{"formula": "trigonal Si10C10F", "sg": "No. 164", "xc": "r2SCAN+rVV10", "cell volume per atom [Å3/atom]": 10.4}
{"formula": "rhombohedral Pt2PdCo", "sg": "No. 166", "xc": "DFT (r2SCAN)", "cell volume per atom [Å3/atom]": 14.3}
{"formula": "rhombohedral SnMgCa3Te5", "sg": "No. 160", "xc": "r2SCAN+rVV10", "cell volume per atom [Å3/atom]": 30.8}
{"formula": "tetragonal PbPd5RhMg5", "sg": "No. 123", "xc": "DFT (r2SCAN)", "cell volume per atom [Å3/atom]": 16.3}
{"formula": "monoclinic GaSc8Cu16Y7Te32", "sg": "No. 8", "xc": "HSEsol", "cell volume per atom [Å3/atom]": 26.6}
{"formula": "monoclinic V2NiO6", "sg": "No. 12", "lab value": "V2NiO6 (P-1): volume 10.88 Å³/atom (diffraction)", "xc": "r2SCAN+U", "cell volume per atom [Å3/atom]": 11.0}
{"formula": "LiY2SbO6", "sg": "P21/c", "xc": "DFT (r2SCAN)", "cell volume per atom [Å3/atom]": 11.8}
{"formula": "orthorhombic VAg2CsSeS3", "sg": "No. 40", "xc": "r2SCAN+rVV10", "cell volume per atom [Å3/atom]": 27.3}
{"formula": "Li3Pd2H3", "sg": "I4/mmm", "case": "no spin", "xc": "DFT (r2SCAN)", "cell volume per atom [Å3/atom]": 9.9}
{"formula": "tetragonal ordered MgTe0.25Se0.75", "sg": "No. 129", "xc": "r2SCAN+rVV10", "cell volume per atom [Å3/atom]": 21.8}
{"formula": "orthorhombic Sc6MgC2O6", "sg": "No. 63", "xc": "DFT (r2SCAN)", "cell volume per atom [Å3/atom]": 11.6}
{"formula": "monoclinic NiI2O6", "sg": "No. 4", "xc": "r2SCAN+U", "cell volume per atom [Å3/atom]": 14.6}
{"formula": "tetragonal Al4Ru8Ge3Si3", "sg": "No. 99", "xc": "DFT (r2SCAN)", "cell volume per atom [Å3/atom]": 13.8}
{"formula": "monoclinic Y9CN5F6", "sg": "No. 8", "xc": "DFT (r2SCAN)", "cell volume per atom [Å3/atom]": 14.3}
{"formula": "tetragonal VBO4", "sg": "No. 82", "xc": "r2SCAN+rVV10", "cell volume per atom [Å3/atom]": 13.3}
{"formula": "monoclinic Ta2La2O7Br2", "sg": "No. 12", "xc": "DFT (r2SCAN)", "cell volume per atom [Å3/atom]": 16.7}
{"formula": "AuGaO2", "sg": "P42/mmc", "xc": "DFT (r2SCAN)", "cell volume per atom [Å3/atom]": 14.7}
{"formula": "AgInS2", "sg": "R-3m", "lab value": "volume 19.76 Å³/atom (diffraction)", "xc": "DFT (r2SCAN)", "cell volume per atom [Å3/atom]": 19.9}
{"formula": "triclinic Sn5Sc2O13", "sg": "No. 2", "xc": "hybrid DFT (HSE06)", "cell volume per atom [Å3/atom]": 12.1}
{"formula": "orthorhombic NiBaO2", "sg": "No. 62", "lab value": "NiBaO2 (Cmcm): volume 15.58 Å³/atom (diffraction)", "xc": "DFT (r2SCAN)", "cell volume per atom [Å3/atom]": 15.6}
{"formula": "rhombohedral HgAu7", "sg": "No. 166", "xc": "DFT (r2SCAN)", "cell volume per atom [Å3/atom]": 18.1}
{"formula": "rhombohedral Nb2Zr4Sc4KC9F2", "sg": "No. 166", "xc": "r2SCAN+rVV10", "cell volume per atom [Å3/atom]": 12.9}
{"formula": "Mg3Al2O3N2", "sg": "R3m", "xc": "HSE06+D3", "cell volume per atom [Å3/atom]": 9.6}
{"formula": "monoclinic ZnGeO3", "sg": "No. 12", "xc": "DFT (PBEsol)", "cell volume per atom [Å3/atom]": 11.1}